DFT results

Calculations on BaK2GeSSe3 (P1, #1) with HSE06 yield a calculated smallest direct gap of 3.065 eV and a directionally averaged hole effective mass (harmonic mean) of 1.366 m_e.
With PBEsol+D3, we obtain for Mg2SnSiN4 (I-42m) (at 4.5 GPa) a calculated smallest direct gap of 2.145 eV.
Calculations on Al2TeO6 (P-31m, #162) (-3% biaxial strain in the (11-20) plane) with HSE06 yield a calculated smallest direct gap of 4.204 eV, a directionally averaged hole effective mass (harmonic mean) of 0.984 m_e, an elastic strain energy of 29.64 meV atom⁻¹ and an average in-plane stress (σxx + σyy)/2 (tensile > 0) of -17.68 GPa.
In the lab, unstrained SnO2 (rutile, P42/mnm) shows a band gap of 3.7 eV. Calculations on SnO2 (tin(IV) oxide) (Fd-3m, #227) (+1.5% shear strain between [110] and [001]) with HSE06@PBE yield a calculated smallest direct gap of 3.606 eV.
With GW (G₀W₀@r2SCAN), we obtain for PbHg2STe2 (Imm2, #44) (on the lattice of PbCd2STe2) a calculated smallest direct gap of 1.262 eV.
With LDA, we obtain for RbAgHgSe2 (I-4m2, #119) (remark: doubtful: the gap is so narrow that the bands may be crossed or inverted) a calculated smallest direct gap of 0.124 eV.
In experiments on unstrained KTaO3 (Pm-3m), the smallest direct gap is 4.15 eV (295 K, spectroscopic ellipsometry). Calculations on perovskite potassium metatantalate (+0.75% shear strain between [110] and [001]) with r²SCAN yield a calculated smallest direct gap of 3.211 eV.
With HSEsol, we obtain for CIF3 (Cmc21) a calculated smallest direct gap of 4.663 eV.
With MN12-SX, we obtain for Ba4Sb2S (I4/mmm, #139) a calculated smallest direct gap of 1.184 eV.
With vdW-DF-cx, we obtain for Mg6PbO8 (Fm-3m, #225) a calculated smallest direct gap of 2.122 eV.
With GAM, we obtain for C3S2 (tricarbon disulfide) (Cmce, #64) (+4.5% shear strain between [100] and [010]) a calculated smallest direct gap of 2.198 eV.
With r²SCAN, we obtain for CdSbSe2Cl (C2/m, #12) (on the lattice of CdSbS2Cl) a calculated smallest direct gap of 1.714 eV.
Calculations on InSeO3Cl (P21/m) with PBEsol yield a calculated smallest direct gap of 2.802 eV.
As measured, TeO2 (alpha-TeO2 (paratellurite), P41212) has a smallest direct gap of 3.79 eV (powder, diffuse reflectance spectroscopy). Calculations on TeO2 (C2) with rev-vdW-DF2 yield a calculated smallest direct gap of 2.766 eV.
With DD-RSH-CAM, we obtain for wolframite indium orthotantalate (-2% biaxial strain in the (010) plane) a calculated smallest direct gap of 6.595 eV and a median energy of optical transitions of 11.28 eV.
Calculations on Zr3GeO8 (I-42m, #121) (+1.6% uniaxial strain along [001]) with HSE06 yield a calculated smallest direct gap of 6.017 eV, an elastic strain energy of 2.311 meV atom⁻¹ and a tension-positive uniaxial stress of 4.455 GPa.
With rVV10, we obtain for FeC6Ge2N6 (P-3, #147) (remark: doubtful: the cell's symmetry or starting geometry may have kept it from a lower structure) a calculated smallest direct gap of 3.727 eV.
Calculations on Na3SF (Pm-3m, #221) with GW (G₀W₀@r2SCAN) yield a calculated smallest direct gap of 5.102 eV and a median energy of optical transitions of 9.011 eV.
Calculations on Mg3NbN3 (Cmcm, #63) with HSE06 yield a calculated smallest direct gap of 0.301 eV.
Calculations on Li2ZnBr2I2 (P1, #1) (+1% uniaxial strain along [010]) with HSE06 yield a calculated smallest direct gap of 4.546 eV, a directionally averaged hole effective mass (harmonic mean) of 1.244 m_e, an elastic strain energy of 0.107 meV atom⁻¹ and a tension-positive uniaxial stress of 0.105 GPa.
In experiments on unstrained CrSi2 (P6222), the smallest direct gap is 0.67 eV (optical absorption). With PBE0-1/3, we obtain for CrSi2 (chromium disilicide) (Fddd, #70) (+2.25% shear strain between [010] and [100]) a calculated smallest direct gap of 2.205 eV and a median energy of optical transitions of 5.294 eV.
Calculations on YLuC3N6 (R3, #146) (on the lattice of LuScC3N6) with DD-RSH-CAM yield a calculated smallest direct gap of 6.333 eV and a median energy of optical transitions of 9.751 eV.
Calculations on ordered In0.625Ga0.375Te0.5Se0.5 (P3m1, #156) (at 6 GPa) with B1WC yield a calculated smallest direct gap of 0.847 eV.
With HSE12s, we obtain for ordered PbS0.25Se0.5Te0.25 (I-42m, #121) a calculated smallest direct gap of 0.992 eV.